rev-vdW-DF2 predicts that ZnSnO$_2$ (P2$_1$/m) (at 10 GPa) has a volume per atom of 13.3 A^3/atom.
LDA gives GaCuF$_4$ (P-43m) (at 4 GPa) a volume per atom of 13.2 A^3/atom.
EAM (force field) gives Ni$_5$Mo (P-62m) a volume per atom of 11.6 A^3/atom.
r2SCAN+SOC predicts that Mo$_{15}$Nb (Pm-3m) has a volume per atom of 15.8 A^3/atom.
r²SCAN gives WSiO$_4$ (I4$_1$md) (ordered Imm2 structure) a volume per atom of 9.5 A^3/atom.
r2SCAN+rVV10 gives MnTlFrF$_5$ (Pmmm) a volume per atom of 20.0 A^3/atom.
r2SCAN+rVV10 predicts that Pd$_2$CrO$_6$ (C2/m) (ferromagnetic order) has a volume per atom of 11.1 A^3/atom.
SevenNet-l3i5+D3(BJ) (machine-learned potential) predicts that Zr$_3$Ba$_4$O$_{10}$ (I4/mmm) (at 4 GPa) has a volume per atom of 15.6 A^3/atom.
PET-OMat-S (machine-learned potential) predicts that GdCo2Ge2 (#139) has a volume per atom of 16.2 A^3/atom.
HSE06 gives Zn$_5$HgS$_5$Se (P3m1) ([0001] axis strained uniaxially by -1.6%) a volume per atom of 21.3 A^3/atom.
MACE-MPA-0+D3(BJ) (machine-learned potential) gives C$_6$H$_8$N$_2$O$_2$ (P2$_1$/c) (at 2 GPa) (remark: doubtful: it relaxed to a cell whose proportions differ from the given one's by over 8%) a volume per atom of 8.6 A^3/atom. In experiments on C6H8N2O2 (P21/c) at ambient pressure, the volume is 9.13 Å³/atom (100 K, diffraction).
CHGNet 0.3.0 (machine-learned potential) predicts that CrCs$_4$GeBr$_{12}$ (R-3m) has a volume per atom of 36.3 A^3/atom.
r²SCAN predicts that Ca$_4$N$_2$HBr (R-3m) has a volume per atom of 18.2 A^3/atom.
PBEsol gives SnCdPb$_2$Se$_2$S$_2$ (Pm) (biaxial ε$_∥$ = -1.6%, (100) plane) a volume per atom of 24.5 A^3/atom.
r²SCAN gives Zn$_2$Mg$_2$S$_3$Te (R3m) a volume per atom of 23.4 A^3/atom.
HSE06 gives AuNaSe (Cmcm) a volume per atom of 26.1 A^3/atom.